the TiN/2.3 nm HfO2/0.5 nm SiO2 gate stack with 3 N in the O layer was studied in Tsu-Esaki tunnelling with the PBEsol/HSE06 barrier and PBEsol band mass, where its log10 of the gate leakage equals -3.43 A/cm². Within r²SCAN+rVV10, orthorhombic TlCaBr3 [Cmcm] is found to have a net magnetic moment of 0.00 μB/atom. SnS, doped with 10^18.6 cm⁻³ Na, grown at 350 °C with anion share 1 was studied in VASP (PBEsol with hybrid band edges), where its log10 of the holes per cm³ equals 18.77 and its supersaturation equals -0.319 eV. tetragonal BaPbTi2O6 [I4mm] was studied in DFT (r2SCAN), where its net magnetic moment equals 0.00 μB/atom. the Be–O center in Ga17In19N36 (layer thickness 6 nm) was studied in VASP (PBE+U), where its level above the valence edge equals 0.1694 eV. Within r²SCAN+rVV10, the (001) face of orthorhombic Sc2Pt2Hg [Pmma] is found to have a work function of 4.20 eV. tetragonal DyVO4 [I41/amd] was studied in DFT (r2SCAN) (remark: 4f moments left out), where its net magnetic moment equals 0.00 μB/atom. Within DFT (r2SCAN), hexagonal PrPdSn [P-62m] (remark: 4f moments left out) is found to have a net magnetic moment of 0.00 μB/atom. Within r²SCAN+rVV10, the (001) face of tetragonal LaOBr [P4/nmm] is found to have an ionization energy of 7.40 eV. Within DFT (r2SCAN), NaInGe2O6 pyroxene is found to have a formation energy of -1.91 eV/atom. In the lab, ZrN (Fm-3m) shows a work function of 3.9 eV. Within DFT-PBE, the (100) face of rock-salt ZrN [Fm-3m] is found to have a work function of 2.29 eV. Measurements on Mg2SiO4 (Pnma) find a formation enthalpy of -2176.9 kJ/mol (single crystal, 298.15 K, HF solution calorimetry). orthorhombic Mg2SiO4 [Fddd] was studied in DFT (r2SCAN), where its formation energy equals -2.98 eV/atom. Within Band-to-band tunnelling model with HSE06 gap and PBE momentum matrix elements, a WZ-BP layer (thickness d = 10 µm, doping N = 2 × 10¹⁵ cm⁻³) (remark: an upper limit) is found to have a log10 of the tunnelling current at breakdown of -20 A/cm². Experiment gives LuBO3 (phase not stated) a density of 6.9 g/cm³. Within r²SCAN+rVV10, calcite LuBO3 [R-3c] is found to have a density of 6.96 g/cm³, an energy above competing phases of 21 meV/atom and a cohesive energy of 7.25 eV/atom. Within HSE06+D3, tetragonal Tl2ZnTe2 [P-4m2] is found to have a net magnetic moment of 0.00 μB/atom. The (001) face of orthorhombic LaPtGe2 [Immm] was studied in DFT (r2SCAN), where its surface energy equals 1.08 J/m2. The (331) face of cubic LiYPtPb [F-43m] was studied in DFT (r2SCAN) (remark: may be polar), where its surface energy equals 0.96 J/m2. hexagonal PbAs2O6 [P63/mcm] was studied in DFT (r2SCAN), where its net magnetic moment equals 0.00 μB/atom. orthorhombic MgBe2O3 [Cmc21] was studied in DFT (r2SCAN), where its bulk modulus equals 186 GPa. Within the study of a defect in HSE06 (on r²SCAN+rVV10's structures), a H interstitial in β-Li3TaO4 is found to have an interstitial hydrogen's donor level below the conduction-band bottom, by HSE06 of 1.44 eV, a defect's acceptor level by HSE06, above the valence-band top of 4.76 eV and a defect's deepest level by HSE06, from the nearer band edge of 1.44 eV. The (0001) face of trigonal LiTlP2S6 [P312] was studied in band alignment in G0W0 (on r²SCAN's bands), where its ionisation energy by G0W0 equals 7.25 eV and its electron affinity by G0W0 at the most stable face equals 5.64 eV. The (0001) face of hexagonal Y2Mg2Nb3B12 [P-6m2] was studied in RPBE, where its adsorption energy of H by RPBE equals -0.11 eV, its adsorption energy of CH3 by RPBE equals 1.09 eV and its adsorption energy of H less that of CH3 by RPBE equals -1.21 eV. Within r²SCAN+rVV10, tetragonal CsRu2P2 [I4/mmm] is found to have a formation energy of -0.73 eV/atom. Measurements on CuSbS2 (Pnma) find a formation enthalpy of -126.9 kJ/mol, or -0.3288 eV/atom (powder, 298 K, EMF with a Cu+ solid electrolyte). monoclinic CuSbS2 [C2/m] was studied in DFT-PBE, where its formation energy equals -0.23 eV/atom.